Calculated properties

formula & symmetry & case & theory & remark & result & expt. \\
\hline
cubic CuLi2Sb & F-43m & +2% biaxial strain in the (001) plane & PET-MAD-S 1.6+D3(BJ) (machine-learned potential) & - & energy relative to the unstrained cell 2.554 meV/atom; mean in-plane stress, positive in tension 1.365 GPa & - \\
orthorhombic In2AuAg5 & C222 & +0.8% uniaxial strain along [010] & LAK & doubtful: the k-mesh, or the interpolation on it, may be too coarse & density of states within about 0.2 eV of the Fermi level 0.281 states/eV per atom & - \\
tetragonal Sn3CdO4 & P4mm & - & rev-vdW-DF2 & - & formation energy -1.3 eV/atom & - \\
tetragonal Zn6MoV & P4/mmm & +2.4% biaxial strain in the (100) plane & vdW-DF & - & calculated band gap 0.0 eV & - \\
orthorhombic CuMgO2 & Amm2 & - & MACE-MPA-0 (machine-learned potential) & - & shear modulus (Hill average) 64.52 GPa; Young's modulus (Hill average) 171.1 GPa & - \\
trigonal TiSi3C4 & P3m1 & - & LDA & - & mean electron effective mass 0.42 m_e & - \\
orthorhombic chromium arsenide & Pnma & - & LDA & doubtful & density of states within about 0.2 eV of the Fermi level 0.457 states/eV per atom & - \\
hexagonal Hf3Si3N8 & P-6 & - & HSE06@PBE & - & calculated smallest direct gap 3.506 eV & - \\
cubic copper(I) oxide & Pn-3m & - & PET-MAD-S 1.6 (machine-learned potential) & - & volume 13 Å³/atom & volume 12.96 Å³/atom (diffraction) \\
A15 Nb3Ge & Pm-3n & -1% biaxial strain in the (110) plane & PET-OMat-S (machine-learned potential) & - & energy relative to the unstrained cell 2.797 meV/atom; mean in-plane stress, positive in tension -2.636 GPa & - \\
GePb2C2Sn & P3m1 & - & MACE-MPA-0 (machine-learned potential) & doubtful: it relaxed to a cell whose proportions differ from the given one's by over 8% & formation energy 1.0 eV/atom & - \\
SbAlP2 & R3m & - & PBE & - & formation energy -0.1 eV/atom & - \\
tetragonal ordered Sn0.1Si0.4Ge0.5 & I-4m2 & +1.5% biaxial strain in the (001) plane & PBE & - & energy relative to the unstrained cell 3.868 meV/atom; mean in-plane stress, positive in tension 1.801 GPa & - \\
monoclinic Ga2In2P3Sb & Pm & - & PBEsol & - & volume 24 Å³/atom & - \\
tetragonal Y2MgO4 & I4/mmm & at 8 GPa & HSE06@PBE & - & calculated band gap 4.8 eV & - \\
rock-salt silver bromide & Fm-3m & +1% biaxial strain in the (111) plane & WC & - & calculated smallest direct gap 2.427 eV & unstrained AgBr (phase not stated): smallest direct gap 4.44 eV (4.2 K, exciton peak plus binding energy, optical absorption) \\
orthorhombic AgRu & Cmmm & at 6 GPa & MACE-MPA-0 (machine-learned potential) & - & volume 15 Å³/atom & - \\
trigonal PbSi2C2Sn & P3m1 & - & SevenNet-l3i5 (machine-learned potential) & - & elastic constant C44 3.20 GPa & - \\
tetragonal Fe2LaSi2 & I4/mmm & - & r²SCAN & - & density of states within about 0.2 eV of the Fermi level 0.634 states/eV per atom & - \\
rhombohedral AuLiCl2 & R-3m & at 9 GPa & r²SCAN & - & lattice constant a 3.395 Å; lattice constant c 19.70 Å; density 6.959 g/cm³; mean distance to the nearest neighbour 2.481 Å; mean distance from the Au site to its 6 nearest neighbours 2.734 Å & - \\
YCl3 & P63/m & -1.6% uniaxial strain along [0001] & HSE06@PBE & - & calculated band gap 5.4 eV & - \\
rhombohedral Li8GeO6 & R-3 & +1.6% biaxial strain in the (0001) plane & GLLB-SC & - & mean electron effective mass 0.73 m_e & - \\
rhombohedral Al2YLaO6 & R32 & +3.6% uniaxial strain along [11-20] & PBEsol & without LO-TO splitting & highest zone-center phonon frequency 734 cm-1 & - \\
AuBiCr2O6 & R3 & - & PBE+U & - & volume 12 Å³/atom & - \\
BaCoFeAs2 & I-4m2 & - & MACE-MPA-0 (machine-learned potential) & without LO-TO splitting & highest zone-center phonon frequency 266 cm-1 & - \\
tetragonal Pt2Co3Mn3 & P4mm & - & PBE & not the ground state & lattice constant a 3.786 Å; lattice constant c 7.450 Å; density 11.38 g/cm³; mean distance to the nearest neighbour 2.574 Å; shortest distance from Mn to its first shell of neighbours 2.595 Å; longest distance from Mn to its first shell of neighbours 2.819 Å & - \\
orthorhombic ordered Ga0.5Al0.5N & Pmn2_1 & - & PBEsol & without LO-TO splitting & highest zone-center phonon frequency 714 cm-1 & - \\
tetragonal BiGaCu2Se4 & I-4 & - & r²SCAN & doubtful: it includes the strain energy of another functional's geometry & formation energy -0.4 eV/atom & - \\
alpha-bismuth ferrite & - & +2% uniaxial strain along [0001] & HSE03 & not the ground state & calculated band gap 2.5 eV & - \\
rhombohedral cadmium germanium phosphide & R3m & +1.5% biaxial strain in the (0001) plane & PBEsol & - & strain normal to the (0001) plane -0.989 % & - \\
rhombohedral AlGa2InO6 & R3 & +1% uniaxial strain along [1-100] & SCAN & doubtful & hole mass (harmonic mean over directions) 2.553 m_e & - \\
monoclinic Ni5Li2Na6O10 & Cm & - & PBE+U & - & lattice constant a 8.018 Å; lattice constant b 13.79 Å; lattice constant c 5.580 Å; β of the conventional cell 111.2 ° & - \\